Calculated properties

Crystal; Space group; System; Theory; Remark; Result; experiment
MoMnF5; C2/c; neutral missing Mn atom, 28-atom cell; MGGAC; -; "net spin magnetisation per cell 5.005 μB; maximum local spin moment 4.619 μB"; -
Ag5Se4; I4/m; (001) surface, 8.6 Å film; vdW-DF-C09; doubtful: it includes the strain energy of another functional's geometry; surface formation energy 0.35 J m-2; -
Ru4Pt; P63/mmc; -; LDA; -; near-Fermi-level density of states (DOS, window half-width ≈ 0.4 eV) 0.900 states/eV per atom; -
As3SbSe2Te4; Cm; -; B1WC; doubtful: the cell's symmetry or starting geometry may have kept it from a lower structure; computed energy band gap 0.62 eV; -
TaNi4P2; P42/mnm; -; SOGGA; -; near-Fermi-level density of states (DOS, window half-width ≈ 0.4 eV) 0.653 states/eV per atom; -
Ti4MoIr5; P4/mmm; (101) slab, 8.5 Å film; N12; doubtful: it includes the strain energy of another functional's geometry; surface formation energy 2.79 J m-2; -
VAlF5; Immm; (001) slab, 11.3 Å film; r²SCAN; -; surface formation energy 1.07 J m-2; -
TiTe2; P63mc; sheet, 2 layers; LDA; -; computed energy band gap 0.00 eV; bulk TiTe2 (P-3m1): band gap 0 eV (metallic, no gap)